According to DFT-PBEsol, YSeCl (space group F-43m) (remark: without LO-TO splitting) has a highest-frequency Γ mode without LO–TO splitting of 185 cm^-1.
At the GAM level, MgZnSi (space group F-43m) (on the lattice of MgZnGa) (remark: without LO-TO splitting) shows a highest-frequency Γ mode without LO–TO splitting of 192 cm^-1.
At the DFT-HSE06 level, Sb3Se2 (space group R-3m) (on the lattice of Sb3Te2) (remark: doubtful: a control may not isolate what it is meant to, or may not be quite as described; without LO-TO splitting) shows a highest-frequency Γ mode without LO–TO splitting of 184 cm^-1.
At the DFT-HSE06 level, W3Te4 (space group P63/m) (+3% uniaxial strain along [1-100]) (remark: without LO-TO splitting) shows a highest-frequency Γ mode without LO–TO splitting of 215 cm^-1.
At the MACE-MPA-0 (machine-learned potential) level, RhPt2Mg3 (space group P4/mmm) (remark: without LO-TO splitting) shows a highest-frequency Γ mode without LO–TO splitting of 301 cm^-1.
According to DFT-r2SCAN, Ni2GeO4 (space group Fd-3m) (+1% biaxial strain in the (001) plane) (remark: without LO-TO splitting) has a highest-frequency Γ mode without LO–TO splitting of 729 cm^-1.
At the DFT-r2SCAN level, γ-H2CdO2 (+3% biaxial strain in the (001) plane, other dimensions held) (remark: without LO-TO splitting) shows a highest-frequency Γ mode without LO–TO splitting of 3768 cm^-1. Measurements on unstrained H2CdO2 (P-3m1) find a highest zone-centre phonon of 3607 cm⁻¹ (powder, infrared absorption).
At the PET-OMat-S (machine-learned potential) level, Zr4Ge2CN (space group P-3m1) (remark: without LO-TO splitting) shows a highest-frequency Γ mode without LO–TO splitting of 559 cm^-1.
According to DFT-r2SCAN, tungsten triselenide (space group Pm-3m) (+2.4% biaxial strain in the (001) plane, other dimensions held) (remark: without LO-TO splitting) has a highest-frequency Γ mode without LO–TO splitting of 209 cm^-1.
At the DFT-PBEsol level, SrBi2O6 (space group P-31m) (at 12 GPa) (remark: without LO-TO splitting) shows a highest-frequency Γ mode without LO–TO splitting of 624 cm^-1.
According to MACE-MPA-0 (machine-learned potential), CsInTe2 (space group I-4m2) (remark: without LO-TO splitting) has a highest-frequency Γ mode without LO–TO splitting of 145 cm^-1.
At the PET-OMat-S (machine-learned potential) level, WNi3Ga2 (space group P4/mmm) (remark: without LO-TO splitting) shows a highest-frequency Γ mode without LO–TO splitting of 225 cm^-1.
At the HSE06+D3 level, sodium hexachlorozirconate (space group R-3) (remark: without LO-TO splitting) shows a highest-frequency Γ mode without LO–TO splitting of 320 cm^-1.
According to DFT-PBEsol, Ti3Pt3Ge2Pb (space group I-4m2) (remark: without LO-TO splitting) has a highest-frequency Γ mode without LO–TO splitting of 284 cm^-1.
At the DFT-PBEsol level, cubic CsO4Cl (space group F-43m) (remark: without LO-TO splitting) shows a highest-frequency Γ mode without LO–TO splitting of 1042 cm^-1.
At the DFT-r2SCAN level, rhombohedral BiAlO3 (space group R3c) (remark: without LO-TO splitting) shows a highest-frequency Γ mode without LO–TO splitting of 743 cm^-1.